DFT results

We ran r2SCAN meta-GGA on Ir replacing Pt in Pt2CuAl2 (P4/mbm) (1 out of 12) and found that its ΔE_sub is 0.31 eV.

We ran vdW-DF-cx on Hf3NbCN2(010) surface (Imm2) (d_slab = 9.0 Å) and found that its WF is 2.94 eV.

We ran r2SCAN meta-GGA on a neutral Y vacancy in LaYO3 (P-6m2) (45 atoms per supercell, pure elements as reference) and found that its ΔE_f is 12.87 eV.

When scheelite-type DyVO4(001) surface (d_slab = 5.6 Å) is calculated with r²SCAN+SOC, the computed band gap is 1.16 eV. Measurements on bulk DyVO4 (I41/amd) find a band gap of 3.65 eV (powder, diffuse reflectance).

We ran SCAN+rVV10 on S replacing Se in a sheet of TeSe2 (1 out of 24) and found that its electron affinity (EA) is 5.26 eV.

We ran HSEsol on Cs4IrSO3 (Cm) and found that its net magnetization is 0.11 Bohr magnetons per atom.

We ran HSE12s on a free-standing 2D crystal of PtSnMoS6 (P312) (1 layer thick) and found that its computed band gap is 0.59 eV.

When Ti2Co2Cu (P4/mbm) is calculated with PET-OMat-S (machine-learned potential), the ΔE_f is -0.24 eV per atom.

We ran r2SCAN meta-GGA on a neutral interstitial B atom in Mg4Au5Al (P4/mmm) (periodic cell with 40 atoms) and found that its density of states within about 0.4 eV of the Fermi energy is 0.252 states/eV per atom.

When Al substituting for B (site 2 of 2) in NiB4O7 (Cmcm) (1 in 16) is calculated with DFT (PBEsol), the net μ_spin per cell is 8 μ_B and the maximum spin magnetic moment on a single atom is 1.600 μ_B.

We ran DFT (PBEsol) on Co4Ni4CuRu5 (Pm) and found that its V/N is 11.7 Å³/atom.

When a free-standing 2D crystal of InGeTe3 (P-31m) (N = 2 layers) is calculated with HSE06+D3(BJ), the computed band gap is 1.37 eV.

We ran MACE-MPA-0 (machine-learned potential) on a neutral Ca vacancy in CaLaRh4In2 (P-6m2) (32 atoms per supercell, pure elements as reference) and found that its ΔE_f is 3.04 eV.

When the (010) surface of Sr5N2S2 (C2/m) (9.7 Å film) is calculated with DFT-LDA, the electron affinity (EA) is 2.60 eV.

When a neutral interstitial H atom in MgLaRu (P31m) (periodic cell with 27 atoms) is calculated with BEEF-vdW, the density of states within about 0.4 eV of the Fermi energy is 0.545 states/eV per atom.

When a neutral Pt-on-Ag antisite in PtAgCu6 (P4/mmm) (32-atom cell, from the pure elements) is calculated with r²SCAN+SOC, the ΔE_f is -1.03 eV.